Calculated properties

## Al4NiYGe2 [R-3m, rhombohedral]
DFT-PBEsol results
bulk resistivity at room temperature: 16 uOhm cm

## SnTlBa [P3m1, trigonal]
DFT (r2SCAN) results
bulk resistivity at room temperature: 88 uOhm cm

## BeRuTh [P-6m2, hexagonal]
DFT-PBEsol results
bulk resistivity at room temperature: 130 uOhm cm

## BiCd2Li [P4/mmm, tetragonal]
DFT (r2SCAN) results
bulk resistivity at room temperature: 16 uOhm cm

## LuCuAl [P-62m]
DFT (r2SCAN) results
bulk resistivity at room temperature: 22 uOhm cm

## AuAgSc [I4mm, tetragonal]
DFT (r2SCAN) results
bulk resistivity at room temperature: 10 uOhm cm

## TaP [P-6m2, hexagonal]
DFT (r2SCAN) results
bulk resistivity at room temperature: 20 uOhm cm
expt.: TaP (I41md): resistivity = 77.98 μΩ cm (single crystal, in the basal plane, 300 K, dc transport in a PPMS)

## Rh3Lu [Pm-3m, cubic]
DFT-PBEsol results
bulk resistivity at room temperature: 16 uOhm cm

## PdTi2Sb3 [P-4m2, tetragonal]
DFT (r2SCAN) results
bulk resistivity at room temperature: 59 uOhm cm

## δ′-Ti2N
DFT (r2SCAN) results
bulk resistivity at room temperature: 38 uOhm cm

## LuSrS2 [R-3m, rhombohedral]
DFT-PBEsol results
bulk resistivity at room temperature: 18 uOhm cm

## Ni2CaSrP2 [P63/mmc, hexagonal]
DFT-PBEsol results
bulk resistivity at room temperature: 18 uOhm cm